Simulation summary

ordered AlIn<sub>0.5</sub>Ga<sub>0.5</sub>O<sub>3</sub> (R3), -0.8% axial strain in the [11-20] direction | PBEsol | volume: 9.7 Å³ per atom
AlN (Fm-3m) | WC | volume: 8.4 Å³ per atom [observed: AlN (P63mc): volume 10.43 Å³/atom (diffraction)]
CoRhNiAl<sub>3</sub> (P3m1) | PBEsol | volume: 12.2 Å³ per atom
RhCuAl<sub>4</sub> (P4/mmm) | PBEsol | volume: 16.3 Å³ per atom
Sr<sub>2</sub>SnPbO<sub>6</sub> (P4/mmm) | r2SCAN | volume: 14.2 Å³ per atom
Ti<sub>2</sub>NbTa<sub>2</sub>C<sub>5</sub> (C2/m), biaxial ε<sub>∥</sub> = +2.25%, (100) plane | SevenNet-0 (machine-learned potential) | volume: 11.1 Å³ per atom
Ir<sub>3</sub>Co<sub>7</sub> (P3m1), at 10 GPa | PET-OMat-S (machine-learned potential) | volume: 11.7 Å³ per atom
Pb<sub>4</sub>SnS<sub>3</sub>Te<sub>2</sub> (I4mm), biaxial ε<sub>∥</sub> = +3%, (001) plane | SevenNet-l3i5 (machine-learned potential) | volume: 31.8 Å³ per atom
stannite Cu2ZnGeS4, under 4 GPa pressure | r2SCAN | volume: 17.7 Å³ per atom
K<sub>5</sub>CuSe<sub>3</sub> (P-62m) | PET-OMat-S (machine-learned potential) | volume: 36.4 Å³ per atom
Pb3Zr2SnO9 (Pm) | WC | volume: 14.4 Å³ per atom
ordered SnZr<sub>0.5</sub>Ti<sub>0.5</sub>O<sub>3</sub> (P4/mmm), at 4 GPa | PET-OMAD-S (machine-learned potential) | volume: 12.7 Å³ per atom
In3TeSeS (Cm), under 4.5 GPa pressure | PBE+D3(BJ) | volume: 27.0 Å³ per atom
C15 ZrMn<sub>2</sub> | PBEsol | volume: 13.9 Å³ per atom
TiTa<sub>2</sub>Nb<sub>2</sub>N<sub>5</sub> (C2/m), biaxial ε<sub>∥</sub> = +2%, (010) plane | SevenNet-0 (machine-learned potential) | volume: 11.1 Å³ per atom
Sn (Fm-3m) | PET-OMat-S (machine-learned potential) | volume: 28.0 Å³ per atom [observed: Sn (I41/amd): volume 27.06 Å³/atom (298 K, diffraction)]
hcp Al, biaxial ε<sub>∥</sub> = -0.5%, (0001) plane | PBE | volume: 16.5 Å³ per atom [observed: unstrained Al (Fm-3m): volume 16.41 Å³/atom (diffraction)]
GaAlPSb (Pmm2) | PBE | volume: 25.2 Å³ per atom
PbSi<sub>2</sub>Ge<sub>3</sub> (C222), biaxial ε<sub>∥</sub> = -3%, (010) plane | PET-OMAD-S (machine-learned potential) | volume: 23.4 Å³ per atom
MoPt2-type CrNi2 (Immm) | PBEsol | volume: 10.5 Å³ per atom
tetragonal PbTiO<sub>3</sub> | r2SCAN | volume: 13.1 Å³ per atom [observed: volume 12.66 Å³/atom (90 K, diffraction)]
Zn5SSe3Te (Imm2) | PET-OMat-S (machine-learned potential) | volume: 24.0 Å³ per atom
CdI2-type SiS<sub>2</sub> (P-3m1) | PET-OMAD-S+D3(BJ) (machine-learned potential) | volume: 16.7 Å³ per atom [observed: SiS2 (I-42d): volume 21.34 Å³/atom (diffraction)]
Pt2AlO4 (Fd-3m) | MACE-MPA-0 (machine-learned potential) | volume: 12.2 Å³ per atom
Fe<sub>2</sub>OSe (P4/mmm) | PBE+D2 (remark: not the ground state) | volume: 13.4 Å³ per atom
Li<sub>2</sub>MgMn<sub>3</sub>O<sub>8</sub> (R-3m), -1.2% axial strain in the [0001] direction | PET-OMat-S (machine-learned potential) | volume: 10.2 Å³ per atom
Hf2NbCr2N5 (R3m), -3% biaxial strain in the (0001) plane | MACE-MPA-0 (machine-learned potential) | volume: 10.1 Å³ per atom
δ2-MoN | LDA | volume: 9.7 Å³ per atom [observed: MoN (P63mc): volume 10.01 Å³/atom (diffraction)]
m-ZrO<sub>2</sub> | SevenNet-l3i5 (machine-learned potential) | volume: 12.2 Å³ per atom [observed: volume 11.88 Å³/atom (diffraction)]
ScAlO3 (C2/m), +0.8% biaxial strain in the (001) plane | PBEsol | volume: 11.3 Å³ per atom [observed: unstrained ScAlO3 (Pnma): volume 9.30 Å³/atom (293 K, diffraction)]
Cd<sub>2</sub>SnMgO<sub>4</sub> (P4mm) | MACE-MPA-0 (machine-learned potential) | volume: 14.7 Å³ per atom
Cs3Ni2F9 (P63/mmc) | PBE+U | volume: 18.9 Å³ per atom